Within PBEsol, Y4IrNi3 (I4/mmm, No. 139) is found to have a volume of 18.8 Å^3/atom.

Within r2SCAN, KMoOsO6 (P-31c, No. 163) is found to have a volume of 15.4 Å^3/atom.

Ni7Mg (Fm-3m, No. 225) (under biaxial strain of +0.5% in the (001) plane) was studied in PET-OMat-S (machine-learned potential), where its volume equals 11.3 Å^3/atom.

MgPbSnTe3 (P3m1) (+1.5% uniaxial strain along [0001]) was studied in LDA, where its volume equals 29.3 Å^3/atom.

Within r2SCAN, Cd5Se3Te2 (R-3m) is found to have a volume of 25.1 Å^3/atom.

RuCoAg2Al6 (P3m1, No. 156) (under biaxial strain of -1.2% in the (10-10) plane) was studied in HSE06, where its volume equals 15.5 Å^3/atom.

Within PBEsol, ZrTeSe (P1, No. 1) (P1-ordered, unlike-pair fraction 58%) is found to have a volume of 23.3 Å^3/atom.

Co4Ga3Al (R-3m, No. 166) (at 4.5 gigapascals) was studied in r2SCAN, where its volume equals 11.2 Å^3/atom.

Within PBEsol, Ir3CuAl6 (P3m1, No. 156) is found to have a volume of 15.4 Å^3/atom.

Within r²SCAN-L, Sc6O6SeS2 (P-31m, No. 162) is found to have a volume of 13.8 Å^3/atom.

Ti5Ni3 (P4/mmm) was studied in SevenNet-0 (machine-learned potential), where its volume equals 14.1 Å^3/atom.

Ta3NbW2Co2 (Pmm2) was studied in MACE-MPA-0 (machine-learned potential), where its volume equals 15.7 Å^3/atom.

Within HSE06, Cs3RbOI2 (Immm) (+2% biaxial strain in the (001) plane) is found to have a volume of 47.7 Å^3/atom.

BaCdTiSe4 (P21/m) (-1% biaxial strain in the (100) plane) was studied in PBEsol, where its volume equals 27.2 Å^3/atom.

Within EAM (force field), Ag3Al5 (Cm) (-2% biaxial strain in the (001) plane) is found to have a volume of 16.4 Å^3/atom.

Within PET-OMat-S (machine-learned potential), HgCd3S2Se2 (R3m, No. 160) is found to have a volume of 28.2 Å^3/atom.

Within SevenNet-0 (machine-learned potential), CsPbF3 (R3c, No. 161) (remark: doubtful) is found to have a volume of 23.1 Å^3/atom. Experimentally, it has a volume of 21.84 Å³/atom (diffraction).

Within HSE06+D3(BJ), NbSe2 (Fmm2, No. 42) is found to have a volume of 20.4 Å^3/atom. When NbSe2 (P-6m2) is measured, the volume is 22.24 Å³/atom (diffraction).

Within PBEsol, Lu3PdNi2 (P4/mmm, No. 123) is found to have a volume of 17.9 Å^3/atom.

Cd2Hg4S3Se3 (Cm, No. 8) (under biaxial strain of -1.6% in the (100) plane) was studied in WC, where its volume equals 27.0 Å^3/atom.

Cu3GeO4 (I-42m, No. 121) was studied in SevenNet-0 (machine-learned potential), where its volume equals 12.0 Å^3/atom.

CH3Cl (P21/c) (at 2 GPa) was studied in rev-vdW-DF2, where its volume equals 10.4 Å^3/atom.

C4H6N2S2Sn (Pmmn) (at 4 GPa) was studied in HSE06+D3, where its volume equals 11.6 Å^3/atom. As measured, C4H6N2S2Sn (Pmmn) at ambient pressure has a volume of 13.92 Å³/atom (174 K, diffraction).

Within PBEsol, Au3Ag4 (Immm, No. 71) is found to have a volume of 16.7 Å^3/atom.